Computed values

DFT (PBE) run on ferroelectric LiTaO3(11-20) surface (R3c), thickness t = 5.1 Å finished: theoretical direct gap Eg,dir = 3.794 eV; vs experimental value: bulk LiTaO3 (R3c): smallest direct gap = 4.9 eV (298 K)
DFT (PBEsol) run on tetragonal Si3C (P-4m2), phosphorus-for-silicon substitution (next to 4 Si), 3.33% P-doped, under +1.2% (001) epitaxial strain finished: N(E) within ~0.4 eV of EF = 0.105 states/eV per atom
DFT (PBE) run on Ta4RuNi (I422), (100) surface, 12.5 Å film finished: E_vac − EF = 4.0 eV
MACE-MPA-0 (machine-learned potential) run on tetragonal CaNi2As2 (I4/mmm) finished: formation enthalpy = -0.7 eV per atom
HSE06 hybrid DFT run on tetragonal Cs2FI(100) surface (P4/mbm), thickness t = 4.4 Å finished: E_vac − E_CBM = 0.9 eV
DFT (PBEsol) run on fluorite CdF2 (Fm-3m) finished: theoretical direct gap Eg,dir = 3.357 eV; vs experimental value: smallest direct gap = 8.4 eV
r2SCAN meta-GGA run on rhombohedral InAlPSb(11-20) surface (R3m), thickness t = 8.5 Å finished: E_vac − E_CBM = 3.9 eV
DFT (PBE) run on cubic Sn(111) surface (Fm-3m), thickness t = 10.9 Å finished: N(E) within ~0.2 eV of EF = 0.561 states/eV per atom
DFT (PBEsol) run on rhombohedral ReRu(10-10) surface (R-3m), thickness t = 5.5 Å finished: N(E) within ~0.2 eV of EF = 1.193 states/eV per atom
HSE06@PBE run on SiS2 (P42/nmc), sheet, 3 layers finished: ionization potential (IP) = 6.3 eV
LAK run on monoclinic Li4Nb3Mn3Te2O16 (Cm), neutral manganese on the lithium site (site 4 of 4), 28-atom supercell (remark: not the ground state) finished: net spin magnetization integrated over the cell = 20 μB, maximum site-projected spin moment = 4.495 μB
PET-MAD-S 1.6 (machine-learned potential) run on GaSnTe2 (P4/mmm), (110) surface, 12.2 Å film finished: surface formation energy = 0.2 J m⁻²
r²SCAN+D3(BJ)-ATM run on rhombohedral Cd3Hg2S3Se2(11-20) surface (R3m), thickness t = 4.3 Å finished: ionization potential (IP) = 5.9 eV
WC run on orthorhombic InGa2As3(010) surface (Imm2), thickness t = 18.7 Å finished: ionization potential (IP) = 4.8 eV
non-SCC DFTB (tight binding) run on CSi2 (Imm2), (100) surface, 8.0 Å film finished: surface formation energy = 1.7 J m⁻²
DFT-LDA run on HfTi2N3 (I4/mmm), neutral Ti vacancy, 30-atom cell finished: N(E) within ~0.4 eV of EF = 0.286 states/eV per atom
vdW-DF-cx run on tetragonal AuCuIn4(100) surface (I422), thickness t = 13.6 Å (remark: doubtful) finished: N(E) within ~0.2 eV of EF = 0.461 states/eV per atom
DFT (PBEsol) run on orthorhombic WMo2(001) surface (Cmcm), thickness t = 11.1 Å finished: mean distance to the closest neighbouring atom = 2.655 Å, slab thickness between the outermost nuclei = 8.723 Å, shortest interatomic distance = 2.635 Å
r2SCAN meta-GGA run on W2MoGe2Si4 (Imm2) finished: cell length a = 3.247 Å, unit-cell parameter b = 9.741 Å, c-axis length = 7.933 Å
DFT (PBEsol) run on β-Ga2O3 (C2/m), (001) surface, 5.6 Å film finished: ionization potential (IP) = 6.8 eV
r2SCAN meta-GGA run on rhombohedral AgCu(11-20) surface (R-3m), thickness t = 5.5 Å finished: N(E) within ~0.2 eV of EF = 0.386 states/eV per atom
PBE+D3(BJ) run on monoclinic HfSnS2Se2 (Pm), sheet, N = 2 layers (remark: doubtful) finished: E_vac − EF = 6.0 eV
r2SCAN meta-GGA run on MnNiF4 (Cmmm), Bi substituting for Ni, 1 in 4 (remark: doubtful: it includes the strain energy of another functional's geometry) finished: substitution energy = 1.9 eV
DFT (PBE) run on IrCo3 (P-6m2), neutral Co-on-Ir antisite, 36-atom cell finished: N(E) within ~0.4 eV of EF = 1.142 states/eV per atom, spin polarization around the Fermi energy = -19.51 %, net spin magnetization integrated over the cell = 45.81 μB, maximum site-projected spin moment = 1.699 μB